Simulation summary

1. Pb2Sn4S3Se3 (P2/m), -1.6% biaxial strain in the (001) plane: PBEsol strain energy per atom 3.449 meV per atom, avg. in-plane stress (+ = tension) -1.321 GPa
2. zinc-blende AlAs (F-43m), -3% uniaxial strain along [111], other dimensions held: PBE (remark: without LO-TO splitting) top zone-centre optical mode 362 cm^-1 [observed: unstrained AlAs (zinc blende, F-43m): highest zone-centre phonon 363 cm⁻¹ (Raman)]
3. Sn2S3Se (P3m1), at 1 GPa: HSE06@PBE theoretical minimum direct band gap 1.676 eV
4. PdSi (Pnma), on the lattice of PdGe: PBEsol near-Fermi-level density of states (DOS, window half-width ≈ 0.2 eV) 0.259 states/eV per atom
5. rutile-type CrO2: r2SCAN volume 9.5 Å^3/atom [observed: volume 9.50 Å³/atom (diffraction)]
6. HfZrSe4 (C2/m), +1.5% biaxial strain in the (100) plane, other dimensions held: PBE+D3(BJ) average nearest-neighbor distance 2.683 angstrom, minimum first-shell distance around Hf 2.679 angstrom, longest Hf–neighbour distance in the first coordination sphere 2.683 angstrom
7. 15R-ZnS, -3.6% uniaxial strain along [11-20]: PBE volume 20.3 Å^3/atom [observed: unstrained ZnS (15-layer polytype, R3m): volume 19.85 Å³/atom (diffraction)]
8. Zn3S2Se (I-4m2), -1.5% biaxial strain in the (001) plane: LDA average electron effective mass 0.14 m₀